DFT results

Within MACE-MPA-0 (machine-learned potential), indium aluminum phosphide (InAl2P3) (Pmm2) ((010)-plane biaxial strain: -1.2%) is found to have a volume of 22 Å³ per atom.

TaW (Amm2) was studied in GGA-PBE, where its lattice constant a equals 4.626 Å, its lattice constant b equals 3.228 Å, its lattice constant c equals 13.72 Å, its density equals 17.74 g/cm³, its mean distance to the nearest neighbour equals 2.761 Å and its shortest distance from Ta to its first shell of neighbours equals 2.752 Å.

Within MACE-MPA-0 (machine-learned potential), intermetallic Fe7Co4Ni3 (P4mm) (strained +1.5% in shear between [110] and [001]) is found to have an energy relative to the unstrained cell of 1.072 meV/atom and a shear stress of 1.951 GPa.

tantalum tungsten nitride (TaW2N3) (P-62c) was studied in MACE-MPA-0 (machine-learned potential), where its elastic constant C44 equals 135.8 GPa, its Poisson's ratio (Hill average) equals 0.334, its longitudinal speed of sound in a polycrystal equals 6.397 km/s, its transverse speed of sound in a polycrystal equals 3.192 km/s and its elastic Debye temperature equals 492.4 K.

Within r²SCAN, smithsonite (ZnCO3) (under 20 GPa) is found to have a mean electron mass of 0.80 electron masses.

Within GGA-PBEsol, intermetallic YGa3 (Pm-3m) is found to have a volume of 19 Å³ per atom.

intermetallic FeCoPdNi (Pmmm) ([010] axis strained uniaxially by +1.5%) was studied in GGA-PBEsol, where its net moment equals 1.4 μB per atom. Measurements on unstrained Fe0.25Co0.25Ni0.25Pd0.25 (alloy, Fm-3m) find a saturation moment per atom of 1.458 μB (50 K, isothermal magnetization curve).

A nanosheet of MoSTe (under an in-plane biaxial strain of -1%) was studied in Stillinger-Weber (force field), where its energy relative to the unstrained cell equals 2.094 meV/atom and its mean in-plane stress, positive in tension equals -1.046 N/m.

cubic CsO4Cl (F-43m) was studied in GGA-PBE, where its volume equals 22 Å³ per atom. In experiments on CsO4Cl (F-43m), the volume is 21.01 Å³/atom (diffraction).

tungsten germanide (WGe2) (I4/mmm) (under 4.5 GPa) was studied in PET-MAD-S 1.6 (machine-learned potential), where its lowest optical phonon at the zone centre (negative if imaginary) equals 178.0 cm⁻¹.

Within LDA, As2SbTe2S (P-3m1) is found to have a lowest optical phonon at the zone centre (negative if imaginary) of 45.10 cm⁻¹.

Within HSE06@PBE, HfPtS2Se2 (Pm) (under uniaxial strain of -3% in the [010] direction, other dimensions fixed) is found to have a computed smallest direct gap of 1.088 eV.

Within SCAN, gamma-TiAl is found to have a volume of 16 Å³ per atom.

yttrium scandium oxide (Y3ScO6) (R3) was studied in GGA-PBEsol (remark: doubtful: it includes the strain energy of another functional's geometry), where its energy of formation equals -3.6 eV per atom.

Within GGA-PBEsol, vacancy-ordered double perovskite Cs2TeCl6 (Fm-3m) (+1% biaxial strain in the (001) plane) is found to have a volume of 32 Å³ per atom. In experiments on unstrained Cs2TeCl6 (Fm-3m), the volume is 31.69 Å³/atom (diffraction).

indium aluminum oxide (InAlO3) (R32) was studied in LDA, where its mean electron mass equals 0.26 electron masses.

ScGaN2 (P3m1) was studied in GGA-PBE (remark: without LO-TO splitting), where its top optical phonon equals 601 cm⁻¹.

Within r²SCAN, HfTiW2Mo2 (Imm2) is found to have a density of 12.39 g/cm³, a mean distance to the nearest neighbour of 2.794 Å, a lattice constant a of 5.270 Å, a lattice constant b of 5.331 Å, a lattice constant c of 7.498 Å and a mean distance from the Ti site to its 16 nearest neighbours of 3.142 Å.

SnZrSe4 (I-4) (+1% biaxial strain in the (001) plane) was studied in LDA, where its computed smallest direct gap equals 1.051 eV.

tungsten tantalum nitride (W4TaN5) (I4/m) (under 3 GPa) was studied in r²SCAN, where its volume equals 10 Å³ per atom.

Within rev-vdW-DF2, ordered W0.5Mo0.5Te2 (P-6m2) (under 4.5 GPa) (remark: without LO-TO splitting) is found to have a top optical phonon of 291 cm⁻¹.

Within MEAM (force field), intermetallic CoCu (Cm) is found to have a volume of 12 Å³ per atom.

Ti3Co3Ge2Si (P-6) (under 4 GPa) was studied in GGA-PBE, where its density of states within about 0.2 eV of the Fermi level equals 0.736 states/eV per atom.

Within PET-MAD-S 1.6 (machine-learned potential), Ga2Al2B3As7 (I-4m2) is found to have a lowest optical phonon at the zone centre (negative if imaginary) of 60.41 cm⁻¹.

Within HSE06@PBE, ordered W0.5Mo0.5S0.75Se1.25 (P3m1) (under 6 GPa) is found to have a computed smallest direct gap of 2.049 eV.

CrRh3 (Pm-3m) was studied in GGA-PBEsol, where its volume equals 13 Å³ per atom.

Within SevenNet-0 (machine-learned potential), TiSiO4 (P2) (+1.5% uniaxial strain along [010]) is found to have an energy relative to the unstrained cell of 0.757 meV/atom and a uniaxial stress, positive in tension of 0.957 GPa.

wurtzite ZnTe (P63mc) (under 2 GPa) was studied in GGA-PBEsol, where its lowest optical phonon at the zone centre (negative if imaginary) equals 35.70 cm⁻¹, its mean electronic relative permittivity equals 8.750 and its long-wavelength refractive index (mean over directions) equals 2.958. In experiments on ZnTe (F-43m) at ambient pressure, the refractive index is 3.1 (300 K, near band gap, long-wavelength side). In experiments on ZnTe (sphalerite, F-43m) at ambient pressure, the electronic permittivity is 7.28.

L12 AuPd3 (Pm-3m) was studied in r²SCAN, where its density of states within about 0.2 eV of the Fermi level equals 1.172 states/eV per atom.

Within r2SCAN+rVV10, cubic SnTiO3 (Pm-3m) is found to have an energy of formation of -2.4 eV per atom.

L12 Ni3Pt was studied in PET-OMat-S (machine-learned potential) (remark: without LO-TO splitting), where its top optical phonon equals 255 cm⁻¹.

intermetallic TiWAl (P-6m2) (under 5 GPa) was studied in GGA-PBEsol, where its density of states at the Fermi level equals 0.442 states/eV per atom and its mean Fermi velocity equals 5.152 10⁵ m/s.